Simulation summary

According to GGA-PBEsol, In2ScSe4 in #74 (lattice fixed to that of ScIn2S4) has a DOS near EF (about ±0.4 eV) of 0.354 states/eV per atom.
At the r²SCAN+D3(BJ) level, C9H5N in #2 (pressurized to 0.5 GPa) shows a lowest optical phonon frequency at Γ (imaginary shown as negative) of 28.81 1/cm.
At the MACE-MPA-0 (machine-learned potential) level, SeSr5Te4 in #12 shows a volume of 36.6 Å³ per atom.
At the optPBE-vdW level, AuCu4Rh in #47 (biaxially strained by +3% in the (001) plane) shows a DOS near EF (about ±0.2 eV) of 0.720 states/eV per atom.
According to GGA-PBEsol, Ca2AuCu4As3 in P-4m2 has a DOS near EF (about ±0.2 eV) of 0.318 states/eV per atom.
At the PET-OMAD-S (machine-learned potential) level, CaPb2Te3 in #164 shows a second-order elastic constant C44 of 36.28 GPa, a ν_VRH of 0.249, a polycrystalline longitudinal sound velocity of 3.020 km/s, a vt (polycrystal) of 1.745 km/s and a ΘD (elastic) of 179.8 K.
According to MACE-MPA-0 (machine-learned potential), Hf3O10Sr4 in #139 (biaxially strained by -1% in the (110) plane) has an E(ε) − E(0) of 2.557 meV atom⁻¹ and a half-trace of the in-plane stress tensor (compression negative) of -2.821 GPa.
At the r²SCAN level, O6SiSnZn2 in #146 shows an effective mass of electrons of 0.27 m_e.
At the r²SCAN level, CGaRe2 in #194 (pressurized to 2.5 GPa) shows a lattice parameter a of 2.856 Å, a c of 14.00 Å, a density of 15.25 g/cc, a mean nearest-neighbor separation of 2.280 Å, a shortest Ga–X distance (X in the first shell) of 2.698 Å and a longest center-to-vertex distance in the Ga coordination polyhedron of 2.856 Å.
According to r²SCAN, YFe3 in R-3m has a density of 6.761 g/cc, a mean nearest-neighbor separation of 2.598 Å, a lattice parameter a of 5.187 Å, a c of 24.33 Å and an average distance from the Fe site to its first coordination shell of 2.536 Å. Measurements on YFe3 (R-3m) find a = 5.133, c = 24.6 Å (PuNi3 type).
According to GW (G₀W₀@PBEsol), MgMoN2 in P63/mmc (+3% biaxial strain in the (0001) plane) has a theoretical band gap Eg of 0.73 eV.
According to GGA-PBEsol, TiNb3Co2Si4 in C2 has a volume of 13.8 Å³ per atom.
According to GGA-PBEsol, Fe5Pt2 in #12 (lattice fixed to that of Fe5Co2) has a DOS near EF (about ±0.2 eV) of 1.138 states/eV per atom, a spin polarization ratio near the Fermi energy of 2.18 % and a maximum local spin moment of 2.337 Bohr magnetons.
At the GGA-PBEsol level, C15 HfW2 in Fd-3m (on the lattice of TaW2) shows a bulk modulus B0 of 284 GPa.
At the GGA-PBEsol level, InPd2SnBi in C2/m (remark: without LO-TO splitting) shows a maximum zone-center phonon frequency (no LO-TO splitting) of 190 1/cm.
According to GGA-PBEsol, Al2CNTi4 in #162 (pressurized to 15 GPa) has a DOS near EF (about ±0.4 eV) of 0.399 states/eV per atom.
According to vdW-DF, Al4As5Ga in #119 (uniaxial [110] strain of +1%) (remark: doubtful) has an effective mass of electrons of 0.18 m_e.
At the r²SCAN level, C3N6Y2 in #167 (biaxially strained by +1.2% in the (0001) plane) shows a theoretical Eg (direct) of 4.493 eV.
At the LDA level, Co7Sn in #225 shows a magnetic moment per atom of 1.27 Bohr magnetons per atom.
At the revM11 level, O6ScY3 in #146 shows a theoretical band gap Eg of 11.59 eV.
At the optPBE-vdW level, Ba2In4IrPt in #38 (uniaxial [010] strain of -1%) (remark: doubtful) shows a DOS near EF (about ±0.2 eV) of 0.442 states/eV per atom.
At the MACE-MPA-0 (machine-learned potential) level, CsSnI2Br perovskite in P4/mmm shows a ΔEf of -1.20 eV/atom.
At the HSE level, Ta4WCr3N4 in Amm2 shows a DOS near EF (about ±0.4 eV) of 0.240 states/eV per atom.
At the r²SCAN level, HgO in R3m (remark: doubtful: two programs disagree under PBEsol) shows a c of 25.21 Å.
At the MS0 level, Li2PbRaSe4 in #121 shows an effective mass of electrons of 0.45 m_e.
According to SCAN+rVV10, C22H32Se4 in #2 has a hole effective mass (harmonic mean over directions) of 1.571 m_e.
At the HSE level, Ge2O7ScY in #5 shows an effective mass of electrons of 0.46 m_e.
According to PET-MAD-S 1.6+D3(BJ) (machine-learned potential), Al2C6Cl10N2S4 in #2 (pressurized to 1.5 GPa) has a volume of 20.0 Å³ per atom. When Al2C6Cl10N2S4 (P-1) at ambient pressure is measured, the volume is 22.63 Å³/atom (293 K, diffraction).
At the r²SCAN level, CoCu3Mn2Pt2 in #38 shows a DOS near EF (about ±0.2 eV) of 0.369 states/eV per atom, a spin polarization ratio near the Fermi energy of -28.17 % and a maximum local spin moment of 3.988 Bohr magnetons.
According to r²SCAN, Ga4AlAs5 in I-4 (+0.5% biaxial strain in the (001) plane) has a lowest optical phonon frequency at Γ (imaginary shown as negative) of 96.66 1/cm.
At the GGA-PBEsol level, C6Si2V3W in #156 (P3m1 site ordering, fraction of unlike pairs = 8%) shows a magnetic moment per atom of 0.00 Bohr magnetons per atom.
At the GGA-PBEsol level, Fe3Ir2Ni6Pd in #25 shows a volume of 11.7 Å³ per atom.